Crystal  Space group  Case  Method  Remark  Result  expt.
Hf2FeN  R-3m  -  LDA  -  net moment 0.22 μB per atom  -
Fe3Ge  Pm-3m  -1% uniaxial strain along [001]  PBEsol  -  density of states within about 0.2 eV of the Fermi level 0.772 states/eV per atom; mean Fermi velocity 2.373 10⁵ m/s; spin polarisation near the Fermi level -65.43 %; largest spin moment on one atom 2.143 μB; magnetocrystalline anisotropy (positive for an easy axis) -0.021 meV/atom; magnetocrystalline anisotropy per volume (positive for an easy axis) -0.297 MJ/m³  unstrained Fe3Ge (Pm-3m): ordered moment 2.2 μB (for Fe, by magnetisation measurements)
WNi8  I4/mmm  +2.4% uniaxial strain along [100]  HSE06  -  volume 11.0 Å³ per atom  -
Cd5ZnS3Se3  P3m1  -0.75% (10-10) biaxial strain  MACE-MPA-0 (machine-learned potential)  -  energy relative to the unstrained cell 0.645 meV/atom; mean in-plane stress, positive in tension -0.503 GPa  -
La2HfN2S2  I4/mmm  -  PBEsol+SOC  doubtful  mean electron mass 0.25 electron masses  -
Ca3Mg2Au2P4  P-3m1  -  r2SCAN  -  lattice constant a 4.250 Å; lattice constant c 14.91 Å; density 4.889 g/cm³; mean distance to the nearest neighbour 2.665 Å; shortest distance from P to its first shell of neighbours 2.454 Å; longest distance from P to its first shell of neighbours 3.031 Å  -
orthorhombic tridymite (SiO2)  C2221  [001], [100] shear strain component = +5.4%  PBEsol  doubtful  hole mass (harmonic mean over directions) 2.345 m_e  -
NiCr2SnO6  R3  -0.75% (11-20) biaxial strain  r2SCAN  -  lattice constant a 5.093 Å; lattice constant c 13.65 Å; density 6.088 g/cm³; mean distance to the nearest neighbour 1.980 Å; shortest distance from Sn to its first shell of neighbours 2.020 Å; longest distance from Sn to its first shell of neighbours 2.138 Å  -